DFT results

1. ordered Mg0.5Zn0.5O (R3m, No. 160), pressurized to 12 GPa: GGA-PBE mean atomic volume 11 A^3/atom
2. NbTi3C4 (Pmmm), -2.4% biaxial strain in the (001) plane: PET-OMAD-S (machine-learned potential) strain energy 20.34 meV/atom, average in-plane stress (tensile positive) -13.98 GPa
3. h-BN, ε_biax = -1% in the (0001) plane: rev-vdW-DF2 cell parameter a 2.485 Å, c 6.537 Å, ρ 2.358 g/cm^3, mean nearest-neighbour distance 1.435 Å, shortest bond length from N to its first coordination sphere 1.435 Å, longest N–neighbour distance in the first coordination sphere 1.435 Å; vs observed: unstrained BN (graphite-like, P63/mmc): density = 2.25 g/cm³ (crystal specific gravity); unstrained BN (hexagonal, graphite-like, P63/mmc): a = 2.504, c = 6.674 Å
4. Fe2GaP (P21, No. 4): r2SCAN meta-GGA near-Fermi-level density of states (DOS, window half-width ≈ 0.2 eV) 0.551 states/eV per atom, degree of spin polarisation around EF -29.07 %, largest on-site spin moment 1.735 μ_B
5. CsTlOs4O12 (I-4m2, No. 119): GGA-PBE (remark: doubtful: it includes the strain energy of another functional's geometry) E_f -1.1 eV per atom
6. ordered Ba0.5Sr0.5Au5 (P6/mmm, No. 191), -1.6% uniaxial strain parallel to [0001]: PBEsol+D3(BJ) near-Fermi-level density of states (DOS, window half-width ≈ 0.4 eV) 0.388 states/eV per atom
7. Ni6In2BiSb (Pmm2, No. 25), ε_biax = +0.5% in the (100) plane: r2SCAN meta-GGA near-Fermi-level density of states (DOS, window half-width ≈ 0.2 eV) 0.556 states/eV per atom, strain energy 0.473 meV/atom, average in-plane stress (tensile positive) 0.946 GPa
8. Bi2LuAlO6 (P4/mmm): LAK CBM effective mass 0.18 m₀
9. TlAl2CAs (P4mm, No. 99), same cell size and shape as TlAl2CP: GGA-PBE (remark: doubtful) near-Fermi-level density of states (DOS, window half-width ≈ 0.2 eV) 0.112 states/eV per atom
10. CdAl2Te4 (Fd-3m, No. 227): MACE-MPA-0+D3(BJ) (machine-learned potential) lowest Γ-point phonon frequency excluding acoustic modes (imaginary reported as negative) 40.11 1/cm
11. Zr3Ge3N8 (R3, No. 146): PET-OMat-S (machine-learned potential) bulk modulus B 116 GPa
12. ordered Ge0.75Sn0.25 (P-4m2, No. 115), -2.4% uniaxial strain parallel to [110]: GGA-PBE mean ε_trans 0.731 %
13. Hf2Nb2VC5 (R3m, No. 160), pressurized to 3 GPa: GGA-PBEsol calculated bandgap 0.0 eV
14. hexagonal close-packed Ir: GGA-PBEsol mean atomic volume 14 A^3/atom; vs observed: Ir (Fm-3m): volume = 14.15 Å³/atom (diffraction)
15. CoNiBr4, 2D sheet, +1.5% in-plane biaxial strain: PET-OMat-S (machine-learned potential) strain energy 3.060 meV/atom, mean in-plane 2D stress (positive = tensile) 0.793 N/m
16. Y2TaAsO8 (Cm, No. 8), ε_biax = -1% in the (100) plane: GGA-PBE longest O–neighbour distance in the first coordination sphere 2.324 Å, out-of-plane strain ε⊥ for the (100) orientation 1.226 %